Simulation summary

Q: What does DFT-HSE06 give for B3O6Sc (Ibam)?
A: The volume is 9 Å³ per atom.

Task: estimate the DFT-r2SCAN result for L11 PdPt (R-3m).
Answer: volume 15 Å³ per atom

Q: What does DFT-r2SCAN give for ordered In0.5Ga0.5As0.5P0.5 (R3m)?
A: The volume is 24 Å³ per atom.

Experimentally, In2O(PO4) (P-1) has a volume of 12.28 Å³/atom (diffraction).
Q: What does DFT-r2SCAN give for In2O(PO4) (P-1)?
A: The volume is 13 Å³ per atom.